According to DFT (PBEsol), VMo₅Sn₂ [No. 115] has a volume of 16.0 Å³/atom.

At the AK13 level, NaAg₃HfTe₄ [No. 215] (uniaxial strain ∥ [001]: +1.6%) shows a mean electron effective mass of 1.74 m_e.

According to hybrid DFT (HSE06), ZnTl₃AsSe₄ [No. 1] (biaxially strained by -1% in the (001) plane) has a volume of 29.0 Å³/atom.

According to PBEsol+SOC, Pd3Co2 [Cmmm] (spins parallel) has a net magnetic moment of 0.94 μB/atom.

According to PET-OMat-S+D3(BJ) (machine-learned potential), ordered Cs₂AuP₀.₅As₀.₅ [No. 38] has a bulk modulus of 20 GPa.

At the MACE-MPA-0 (machine-learned potential) level, ordered InP₀.₅As₀.₃₇₅Sb₀.₁₂₅ [No. 156] (remark: without LO-TO splitting) shows a highest zone-center phonon frequency of 321 cm-1.

According to hybrid DFT (HSE06), CuV₃O₈ [No. 12] (biaxially strained by -1% in the (010) plane) (remark: doubtful: the result may have an error that comes from the set-up or the analysis) has a net magnetic moment of 0.00 μB/atom.

According to optB88-vdW, C2H6IP [Pbca] has a volume of 13.7 Å³/atom.

At the PET-OMat-S (machine-learned potential) level, Ti₂TaMoCu₂ [No. 99] shows a volume of 15.2 Å³/atom.

At the DFT (PBEsol) level, Zr2Pd2InP [I-42d] shows a volume of 19.4 Å³/atom.

At the DFT (PBEsol) level, MnFe₅In₄ [No. 123] shows a density of states within about 0.2 eV of the Fermi level of 1.172 states/eV per atom, a spin polarisation near the Fermi level of -50.74 %, a largest spin moment on one atom of 2.140 μB, a magnetocrystalline anisotropy per volume (positive for an easy axis) of -0.928 MJ/m³ and an orbital moment of the most magnetic element of 0.080 μB.

According to DFT (r2SCAN), double perovskite Sc₂MnNiO₆ has a formation energy of -2.81 eV/atom.

At the hybrid DFT (HSE06) level, Ca₂V₃O₈ [No. 12] (biaxially strained by -0.75% in the (001) plane) shows a lattice constant a of 11.07 Å, a lattice constant b of 6.123 Å, a lattice constant c of 4.878 Å, a density of 3.882 g/cm³, a mean distance to the nearest neighbour of 1.908 Å and a shortest distance from Ca to its first shell of neighbours of 2.284 Å.

At the hybrid DFT (HSE06) level, La3Ni2S6 [I4/mmm] shows a volume of 22.0 Å³/atom.

According to rev-vdW-DF2, PbH₃Br [No. 36] (7.5 GPa) (remark: doubtful) has a hole mass (harmonic mean over directions) of 0.649 m_e.

At the HSE06+D3(BJ) level, BiSb₅Te₉ [No. 156] shows a computed smallest direct gap of 0.473 eV.

At the PET-OMat-S (machine-learned potential) level, body-centered cubic Au shows a volume of 18.0 Å³/atom. Experiment gives Au (Fm-3m) a volume of 16.96 Å³/atom (diffraction).

At the DFT (PBEsol) level, ZrNb₂N [No. 129] shows a volume of 15.0 Å³/atom.

At the hybrid DFT (HSE06) level, SmSF [No. 129] shows a largest spin moment on one atom of 4.924 μB.

According to SevenNet-l3i5 (machine-learned potential), ZrHf₄Co [No. 123] (uniaxial strain ∥ [001]: +2.4%) has an energy relative to the unstrained cell of 1.926 meV/atom and a uniaxial stress, positive in tension of 1.217 GPa.

At the HSE06+D3 level, SnSe₂ [No. 166] (remark: doubtful: two programs disagree under rev-vdW-DF2) shows a lattice constant c of 19.46 Å.

At the DFT (r2SCAN) level, CsRbK2Sr4Bi4 [I4mm] (+1.6% biaxial strain in the (001) plane) shows a strain normal to the (001) plane of -1.462 %.

At the DFT (PBEsol) level, In₄B₂N₃As₃ [No. 156] shows a density of states within about 0.4 eV of the Fermi level of 0.280 states/eV per atom.

At the DFT (PBEsol) level, ScYSe₃ [No. 11] (same cell size and shape as ScBiSe₃) shows a mean distance to the nearest neighbour of 2.695 Å and a mean distance from the Y site to its 6 nearest neighbours of 2.879 Å.

At the DFT (PBEsol) level, CrAsSiO [No. 59] (90° spin-spiral state) shows a density of states within about 0.4 eV of the Fermi level of 0.310 states/eV per atom, a largest spin moment on one atom of 3.338 μB and an energy relative to the parallel start of -49.96 meV per Cr atom.

At the DFT (PBEsol) level, Lu5BiTe4 [Immm] shows a density of states within about 0.2 eV of the Fermi level of 0.476 states/eV per atom.

According to hybrid DFT (HSE06), MnNi₅ [No. 189] (remark: doubtful) has a formation energy of -0.12 eV/atom.

At the hybrid DFT (HSE06) level, YScTl2Se4 [P2/m] shows a computed band gap of 1.31 eV.

At the DFT (r2SCAN) level, ordered K₂Na₀.₂₅Li₀.₇₅Sb [No. 44] shows a volume of 35.1 Å³/atom.

According to TASK, MgMnH₆ [No. 149] (remark: not the ground state) has a mean electron effective mass of 0.56 m_e.

According to DFT (r2SCAN), AsNi₂GaO₆ [No. 146] has a formation energy of -1.44 eV/atom.

According to HSE12, La₄CoBi₂ [No. 11] has a volume of 32.1 Å³/atom.